{"compound": "Mg2SnSiO6", "space_group": "R3", "method": "PBEsol", "electron band mass [m₀]": 0.35}
{"compound": "Pb2ZrSiO6", "space_group": "Amm2", "method": "MACE-MPA-0 (machine-learned potential)", "volume [Å3/atom]": 14}
{"compound": "Ca2WMoO8", "space_group": "C2", "system": "-1.2% strain applied along the [010] axis", "method": "PET-MAD-S 1.6+D3(BJ) (machine-learned potential)", "volume [Å3/atom]": 13}
{"compound": "Ga3AlPAs3", "space_group": "Cm", "system": "+0.8% biaxial strain in the (010) plane", "method": "r2SCAN", "distance from As to its farthest first-shell neighbor [Å]": 2.484, "strain perpendicular to the (010) plane [%]": -0.410}
{"compound": "nevskite (bismuth monoselenide)", "system": "-2.4% equibiaxial strain in (0001), other strain components zero", "method": "PBE+D3(BJ)", "calculated band gap [eV]": 0.0}
{"compound": "TaNbN2", "space_group": "P-6", "system": "under +0.75% shear between [11-20] and [1-100]", "method": "PBE", "D(E) averaged from about 0.4 eV below to about 0.4 eV above EF [states/eV per atom]": 0.126}
{"compound": "Ga2TeSe", "system": "2D form, in-plane strain: +0.5%, biaxial", "method": "PBE", "energy relative to the unstrained structure [meV atom⁻¹]": 0.264, "average in-plane stress σ2D (+ tensile, − compressive) [N/m]": 0.366}
{"compound": "MgIn3", "space_group": "Pm-3m", "method": "PBEsol", "elastic stiffness constant C44 [GPa]": 11.40, "polycrystalline Poisson's ratio ν (Hill average)": 0.403, "polycrystalline longitudinal sound velocity [km/s]": 3.022, "isotropic aggregate VS [km/s]": 1.220, "Debye characteristic temperature from elastic data [K]": 142.9}
{"compound": "potassium tetrabromoplatinate(II)", "space_group": "P4/mmm", "system": "+0.8% (001) biaxial strain", "method": "PBE", "volume [Å3/atom]": 36}
{"compound": "Ge3Si3N8", "space_group": "C2", "method": "MACE-MPA-0 (machine-learned potential)", "Voigt–Reuss–Hill shear modulus [GPa]": 116.8, "Young's modulus (Voigt–Reuss–Hill average) [GPa]": 295.6, "polycrystalline Poisson's ratio ν (Hill average)": 0.266, "Vickers hardness (empirical model) [GPa]": 17.63, "polycrystalline longitudinal sound velocity [km/s]": 8.939, "isotropic aggregate VS [km/s]": 5.048}
{"compound": "Ga3AlO6", "space_group": "Cm", "system": "+1% equibiaxial strain in (100), other strain components zero", "measured": "Al0.5Ga1.5O3 (alloy, monoclinic beta, C2/m): band gap 5.15 eV (film, XPS energy loss onset)", "method": "PBE0@PBE", "calculated Eg (direct) [eV]": 4.771}
{"compound": "WReSTe3", "space_group": "P3m1", "method": "PBE+D3(BJ)", "volume [Å3/atom]": 22}